First-principles data

According to MACE-MPA-0 (machine-learned potential), WSi [P213] (on the lattice of CrSi) (remark: without LO-TO splitting) has a top zone-centre optical mode of 507 cm⁻¹. According to rVV10, PNO2F6 [Cmmm] (at a pressure of 1.5 GPa) (remark: without LO-TO splitting) has a top zone-centre optical mode of 2326 cm⁻¹. According to DFT (PBEsol), CsCuC2 [P4/mmm] (using the RbCuC2 cell parameters) (remark: without LO-TO splitting) has a top zone-centre optical mode of 1957 cm⁻¹. Measurements on unstrained CsCuC2 (P42/mmc) find a highest zone-centre phonon of 1945 cm⁻¹ (powder, Raman). According to DFT (PBEsol), AgSnBi [F-43m] (remark: without LO-TO splitting) has a top zone-centre optical mode of 109 cm⁻¹. According to DFT (PBEsol), Ba2CrSbO6 [Fm-3m] (-0.75% (111) biaxial strain) (remark: without LO-TO splitting) has a top zone-centre optical mode of 702 cm⁻¹. At the HSE06+D3(BJ) level, ordered ScSi0.5Ge0.5S3 [R3] (remark: without LO-TO splitting) shows a top zone-centre optical mode of 533 cm⁻¹. At the hybrid DFT (HSE06) level, LiCo2P2 [I4/mmm] (on the lattice of MgCo2P2) (remark: without LO-TO splitting) shows a top zone-centre optical mode of 578 cm⁻¹. At the DFT (PBEsol) level, ZrRuN [P4/nmm] (remark: without LO-TO splitting) shows a top zone-centre optical mode of 618 cm⁻¹. At the DFT (r2SCAN) level, Zn3MoO6 [R3] (+2% biaxial strain in the (0001) plane) (remark: without LO-TO splitting) shows a top zone-centre optical mode of 848 cm⁻¹. At the DFT (LDA) level, 2H-WTe2 [P63/mmc] (+1.6% uniaxial strain along [0001], other dimensions held) (remark: without LO-TO splitting) shows a top zone-centre optical mode of 247 cm⁻¹. According to hybrid DFT (HSE06), MoPd2Au2 [P-3m1] (remark: without LO-TO splitting) has a top zone-centre optical mode of 223 cm⁻¹. According to MACE-MPA-0 (machine-learned potential), V4Ir [C2/m] (remark: without LO-TO splitting) has a top zone-centre optical mode of 266 cm⁻¹.